Comparing methods with experiment: band gap

Heusler YPd2Pb (Fm-3m)
- expt.: 0 eV (BiF3 type, a metal, no gap)
- calculated, DFT-r2SCAN: 0.00 eV
- calculated, r²SCAN+rVV10: 0.00 eV
- calculated, DFT-PBE: 0.00 eV
- calculated, DFT-PBEsol: 0.00 eV

Sr2FeMoO6 (I4/m)
- expt.: 0 eV (tetragonal double perovskite, metallic, no gap)
- calculated, DFT-HSE06: 0.00 eV
- calculated, DFT-PBE: 0.00 eV
- calculated, DFT-r2SCAN: 0.00 eV
- calculated, DFT-PBEsol: 0.00 eV
- calculated, DFT (LDA): 0.00 eV

Sn2P2Se6 (Pc)
- expt.: 2.0 eV (77 K)
- calculated, DFT-HSE06: 2.00 eV
- calculated, DD-RSH-CAM with spin-orbit coupling: 2.00 eV
- calculated, r²SCAN+rVV10: 1.63 eV

WO3 (Pc)
- expt.: 3.05 eV (optical gap, ε, single crystal, slightly reduced WO3-x, insulating phase below about 250 K)
- calculated, DFT-HSE06: 3.56 eV

YAl2Si2 (P-3m1)
- expt.: 0 eV (CaAl2Si2 type, a metal, no gap)
- calculated, DFT (LDA): 0.00 eV
- calculated, DFT-r2SCAN: 0.00 eV
- calculated, DFT-PBEsol: 0.00 eV
- calculated, vdW-DF-C09: 0.00 eV
- calculated, DFT-PBE: 0.00 eV

perovskite YTiO3
- expt.: 1.0 eV (orthorhombic perovskite, Mott gap)
- expt.: 0.6 eV (single crystal, 4 K, absorption onset)
- calculated, DFT-PBE: 0.00 eV
- calculated, DFT-HSE06: 2.13 eV
- calculated, DFT-r2SCAN: 0.13 eV
- calculated, GW (G0W0 from HSE06): 2.58 eV
- calculated, DFT (LDA): 0.00 eV

Tm (P63/mmc)
- expt.: 0 eV (a metal, no gap)
- calculated, DFT-r2SCAN: 0.00 eV
- calculated, DFT-PBE: 0.00 eV
- calculated, WC: 0.00 eV

K2PtI6 (P4/mnc)
- expt.: 1.36 eV (optical gap, powder)
- calculated, DFT-PBE: 0.91 eV
- calculated, DFT (LDA): 0.82 eV
- calculated, DFT-HSE06: 1.45 eV
- calculated, DFT-r2SCAN: 1.06 eV
- calculated, mBJ: 1.18 eV

URhIn5 (P4/mmm)
- expt.: 0 eV (metallic, no gap)
- calculated, DFT-r2SCAN: 0.00 eV

BaSn5 (P6/mmm)
- expt.: 0 eV (a metal, no gap)
- calculated, DFT-PBEsol: 0.00 eV
- calculated, DFT (LDA): 0.00 eV
- calculated, DFT-PBE: 0.00 eV
- calculated, DFT-HSE06: 0.00 eV
- calculated, DFT-r2SCAN: 0.00 eV

UAsSe (P4/nmm)
- expt.: 0 eV (PbFCl type, metallic, no gap)
- calculated, DFT-PBE: 0.00 eV
- calculated, DFT-PBEsol: 0.00 eV
- calculated, DFT-HSE06: 0.00 eV
- calculated, DFT-r2SCAN: 0.00 eV
- calculated, DFT (LDA): 0.00 eV

alpha-CuN3
- expt.: 4.17 eV
- calculated, DFT (LDA): 0.71 eV
- calculated, PBE0: 4.10 eV
- calculated, DFT-PBE: 2.07 eV
- calculated, LAK, on the r²SCAN structure: 1.47 eV
- calculated, DFT-HSE06: 3.39 eV